DFT results

[DFT-r2SCAN] Tl3PS3 [No. 160]: volume per atom = 26.7 Å³/atom
[DFT-r2SCAN] 1T-cobalt ditelluride: volume per atom = 23.1 Å³/atom [measured: CoTe2 (Pnnm): volume = 21.60 Å³/atom (diffraction)]
[PBEsol+D3(BJ)] gallium bismuthide (GaBi) [No. 225]: volume per atom = 24.4 Å³/atom
[DFT-r2SCAN] MoRuCoSi3 [No. 25]: volume per atom = 14.5 Å³/atom
[DFT-r2SCAN] ZnCdSn2P3As [P1], -1% biaxial strain in the (001) plane: volume per atom = 24.4 Å³/atom
[DFT (LDA)] Pt [Fm-3m]: volume per atom = 14.7 Å³/atom [measured: volume = 15.08 Å³/atom (diffraction)]
[DFT (LDA)] Sc4GeSe2S [No. 10]: volume per atom = 18.6 Å³/atom
[DFT-HSE06] BaRhCoSb2 [No. 119]: volume per atom = 24.0 Å³/atom
[DFT-HSE06] Al4N2AsSb [No. 25]: volume per atom = 16.4 Å³/atom
[DFT-PBEsol] Sr2Au2Sn [No. 12]: volume per atom = 26.5 Å³/atom
[DFT (LDA)] Sr6SnSiNF [F-43m]: volume per atom = 25.7 Å³/atom
[DFT-PBEsol] Li2AcBSeS3 [No. 8]: volume per atom = 19.0 Å³/atom
[DFT-HSE06] Y6TeO12 [R-3]: volume per atom = 13.5 Å³/atom
[DFT-r2SCAN] FrYTe2 [No. 194]: volume per atom = 40.7 Å³/atom
[DFT-r2SCAN] silica (SiO2) [No. 46]: volume per atom = 17.9 Å³/atom [measured: SiO2 (P3221): volume = 12.58 Å³/atom (298 K, diffraction)]
[DFT (LDA)] Zn2GeSiAs4 [No. 121]: volume per atom = 21.3 Å³/atom